Computed values

Task: estimate the WC result for a sheet of ReSTe.
Answer: calculated band gap 0.00 eV

Task: estimate the HSE06@PBE result for ordered MgSe₀.₂₅Te₀.₇₅ (P3m1, trigonal) (+1% biaxial strain in the (0001) plane, other dimensions held).
Answer: calculated band gap 2.67 eV

Task: estimate the HSE06+D3(BJ)-ATM result for BiIn₃SeTe₅ (Cm, monoclinic) (remark: doubtful: the step to a band edge, which was taken from another method's bands, may not hold here).
Answer: calculated band gap 0.00 eV

Task: estimate the PBEsol result for ZnGeO3 (R3c) (on the lattice of ZnSnO3).
Answer: calculated band gap 0.30 eV

Q: What does HSEsol give for a two-dimensional (2D) nanosheet of ordered InTe₀.₅Se₀.₅?
A: The calculated band gap is 1.84 eV.

Task: estimate the HSEsol result for Ge₂N₂O (Cmc2₁, orthorhombic).
Answer: calculated band gap 3.92 eV

Experiment gives InP (P63mc) a band gap of 1.42 eV (nanostructure, 300 K, photoluminescence).
Task: estimate the revPBE result for WZ InP.
Answer: calculated band gap 0.46 eV

Q: What does HSE06@PBE give for K₂TaSbO₆ (R-3, rhombohedral) (on the lattice of Ag2TaSbO6)?
A: The calculated band gap is 4.82 eV.

Experiment gives Lu2CdS4 (Fd-3m) a band gap of 2.5 eV (powder, 300 K, optical).
Task: estimate the PBE result for Lu₂CdS₄ thiospinel.
Answer: calculated band gap 1.22 eV

Task: estimate the WC result for CaMgCuS₃ (P-6, hexagonal).
Answer: calculated band gap 0.00 eV

Task: estimate the HSE06@PBE result for Zr₃Si₃N₈ (R3, rhombohedral).
Answer: calculated band gap 3.89 eV

Q: What does r2SCAN give for SnPtS₄ (P2/m, monoclinic)?
A: The calculated band gap is 0.90 eV.

Experiment gives unstrained MgO (Fm-3m) a band gap of 7.8 eV (direct).
Q: What does HSE06 give for MgO (Fm-3m) (-0.75% uniaxial strain along [110])?
A: The calculated band gap is 6.23 eV.

Task: estimate the PBE result for HfWZr₂Si₄ (Pm, monoclinic) (-3% uniaxial strain along [010], other dimensions held).
Answer: calculated band gap 0.00 eV

Q: What does r2SCAN give for Li₂PtC₂ (P-3m1, trigonal) (+1% uniaxial strain along [11-20], other dimensions held) (remark: doubtful: the gap is so narrow that the bands may be crossed or inverted)?
A: The calculated band gap is 0.05 eV.

Measurements on Ga3AlN4 (alloy, P63mc) find a band gap of 3.95 eV (film, 106 nm, 300 K, spectroscopic ellipsometry).
Q: What does PBE0@PBE give for Ga3AlN4 (P3m1)?
A: The calculated band gap is 4.32 eV.